Calculated properties

HSE06@PBE run on SnK4O4 in P-1, No. 2, under biaxial strain of -1.5% in the (001) plane, other dimensions fixed finished: theoretical minimum direct band gap = 4.242 eV
r²SCAN run on Pb7GeO8 in Cm finished: theoretical minimum direct band gap = 1.417 eV
mBJ run on HfZrO4 in P4/mmm, No. 123, at 10 gigapascals finished: theoretical minimum direct band gap = 4.840 eV
rev-vdW-DF2 run on Tl2SiF6 in Fm-3m, -2% biaxial strain in the (111) plane finished: theoretical minimum direct band gap = 4.793 eV
HSE run on Mo4SeTe7 in Pm finished: theoretical minimum direct band gap = 1.192 eV
HSE run on SnSi2O6 in C222 finished: theoretical minimum direct band gap = 5.005 eV
PBE0@PBE run on AlGaO3 in Cm, No. 8, at 10 gigapascals finished: theoretical minimum direct band gap = 6.026 eV [experimental value: AlGaO3 (alloy, R-3c): band gap = 6.45 eV (film, XPS energy-loss onset)]
PBE+D3(BJ) run on SnBaCs2I6 in P4/m, No. 83 finished: theoretical minimum direct band gap = 1.601 eV
HSE06@PBE run on BiAsSTe2, isolated sheet, in the unit cell of BiSbSTe2 finished: theoretical minimum direct band gap = 1.444 eV
r²SCAN run on Nb2TaNa3O9 in Cm, No. 8 finished: theoretical minimum direct band gap = 2.871 eV
HSE06+D3(BJ) run on 1T-SnSe2 in P-3m1 finished: theoretical minimum direct band gap = 1.566 eV [experimental value: smallest direct gap = 1.62 eV (optical measurement)]
PBE+rVV10L run on Ga2AlScN4 in R3m, No. 160 finished: theoretical minimum direct band gap = 1.980 eV